DFT results

When HfZrPtAu [P4mm, tetragonal] is calculated with DFT (PBEsol), the electronic density of states near the Fermi level (within about 0.4 eV) is 0.704 states/eV per atom, the Hill shear modulus is 66.09 GPa, the Hill-averaged Young's modulus is 174.0 GPa, the C$_{11}$ is 208.4 GPa, the C$_{12}$ is 134.9 GPa and the C$_{13}$ is 126.2 GPa.
When Zr$_2$Ti$_4$NbN$_7$ [Immm, orthorhombic] is calculated with r2SCAN+rVV10, the electronic density of states near the Fermi level (within about 0.4 eV) is 0.409 states/eV per atom.
We ran DFT-LDA on ScCo$_2$Sn [P4/mmm, tetragonal] and found that its electronic density of states near the Fermi level (within about 0.4 eV) is 0.697 states/eV per atom, its degree of spin polarisation around E$_F$ is 1.59 % and its largest atomic spin magnetic moment is 0.414 μ_B. Measurements on ScCo2Sn (Fm-3m) find an ordered moment of 0.55 μB (for Co, magnetization at 5 K).
When a neutral vacancy on the O sublattice (site 1 of 3) in La$_6$CO$_5$ [C2/m, monoclinic] (36-atom simulation cell) is calculated with HSE06 hybrid DFT, the electronic density of states near the Fermi level (within about 0.4 eV) is 0.316 states/eV per atom.
We ran MS1 on LaAgSi [Cmcm, orthorhombic] and found that its electronic density of states near the Fermi level (within about 0.4 eV) is 0.427 states/eV per atom.
When IrRhSn [Pnma, orthorhombic] is calculated with r2SCAN meta-GGA, the electronic density of states near the Fermi level (within about 0.4 eV) is 0.604 states/eV per atom and the mixing enthalpy with respect to Pnma Rh$_2$Sn and Pnma Ir$_2$Sn is 0.856 meV/atom.
When Zr$_2$CoPtCu$_2$Al$_2$ [P$\bar{4}$m2, tetragonal] is calculated with optB86b-vdW, the electronic density of states near the Fermi level (within about 0.4 eV) is 0.599 states/eV per atom.
When Ta [Fd$\bar{3}$m, cubic] is calculated with optB88-vdW, the electronic density of states near the Fermi level (within about 0.4 eV) is 1.125 states/eV per atom.
We ran r2SCAN meta-GGA on HfMoPt$_4$Si$_6$ [Pm, monoclinic] and found that its electronic density of states near the Fermi level (within about 0.4 eV) is 0.260 states/eV per atom.
We ran rMS-RPBEl on a neutral Mg-on-Rh antisite (14-fold site) in MgZr3Rh4 [R-3m] (32-atom cell) and found that its electronic density of states near the Fermi level (within about 0.4 eV) is 0.709 states/eV per atom.
We ran r2SCAN meta-GGA on substitutional Cd on the Ga site in ZrNi$_4$Ga [F$\bar{4}$3m, cubic] (1/4 substitution) and found that its electronic density of states near the Fermi level (within about 0.4 eV) is 0.770 states/eV per atom.
When Zn substituting for Ga in La5Ru2Ga [Fmmm] (1 in 4) is calculated with HSE06 hybrid DFT (remark: doubtful: the cells may differ in a second way, such as a distortion that only some of them made, so their differences needn't come from the stated change), the electronic density of states near the Fermi level (within about 0.4 eV) is 0.711 states/eV per atom.
We ran r2SCAN meta-GGA on substitutional Ru on the Ir site (site 2 of 3) in Sc$_3$Ir$_2$Ni [P$\bar{3}$m1, trigonal] (1/12 substitution) and found that its electronic density of states near the Fermi level (within about 0.4 eV) is 0.454 states/eV per atom.
We ran SOGGA on substitutional P on the C site (next to 3 Ti and 3 Zr) in Zr$_2$Ti$_2$VC$_5$ [R$\bar{3}$m, rhombohedral] (1/20 substitution) and found that its electronic density of states near the Fermi level (within about 0.4 eV) is 0.272 states/eV per atom.
When In substituting for Mg in Ca4MgAu [F-43m] (1 in 4) is calculated with r2SCAN meta-GGA, the electronic density of states near the Fermi level (within about 0.4 eV) is 0.826 states/eV per atom.
When La$_4$InTe$_3$ [I4/mmm, tetragonal] is calculated with HSE12s, the electronic density of states near the Fermi level (within about 0.4 eV) is 0.348 states/eV per atom.
When Sc$_3$Ru$_2$Cu [P4/mmm, tetragonal] is calculated with MS-B86bl, the electronic density of states near the Fermi level (within about 0.4 eV) is 0.524 states/eV per atom.
When a neutral vacancy on the Ga sublattice in Sc$_2$Rh$_4$ZnGa [P4/mmm, tetragonal] (32-atom simulation cell) is calculated with BEEF-vdW, the electronic density of states near the Fermi level (within about 0.4 eV) is 0.434 states/eV per atom.
We ran HSE06 hybrid DFT on a neutral Sn-on-Fe antisite defect in Sr$_3$Fe$_2$SnO$_9$ [P$\bar{3}$, trigonal] (45-atom simulation cell) and found that its electronic density of states near the Fermi level (within about 0.4 eV) is 0.035 states/eV per atom, its degree of spin polarisation around E$_F$ is 99.50 %, its M$_{tot}$ per cell is 20 μ_B and its largest atomic spin magnetic moment is 3.669 μ_B.
We ran HSE12s on substitutional Cu on the Ni site in TiTaNiAu [P4mm, tetragonal] (1/8 substitution) and found that its electronic density of states near the Fermi level (within about 0.4 eV) is 0.380 states/eV per atom.
We ran r2SCAN+SOC on substitutional Re on the Cu site in Pt$_7$Cu [Fm$\bar{3}$m, cubic] (1/4 substitution) (remark: doubtful) and found that its electronic density of states near the Fermi level (within about 0.4 eV) is 1.086 states/eV per atom.
When a neutral vacancy on the Ni sublattice in Pd$_3$NiSi$_4$ [Pm, monoclinic] (32-atom simulation cell) is calculated with rev-vdW-DF2, the electronic density of states near the Fermi level (within about 0.4 eV) is 0.289 states/eV per atom.
We ran DFT-LDA on substitutional Sb on the Ge site in L12 Fe$_3$Ge (1/8 substitution) and found that its electronic density of states near the Fermi level (within about 0.4 eV) is 1.198 states/eV per atom, its degree of spin polarisation around E$_F$ is -55.78 % and its largest atomic spin magnetic moment is 2.101 μ_B.
When a neutral Y self-interstitial in YRhPt$_2$ [P4/mmm, tetragonal] (32-atom simulation cell) is calculated with r2SCAN meta-GGA (remark: doubtful: the cell, or its vacuum, may be too small for this result), the electronic density of states near the Fermi level (within about 0.4 eV) is 0.703 states/eV per atom.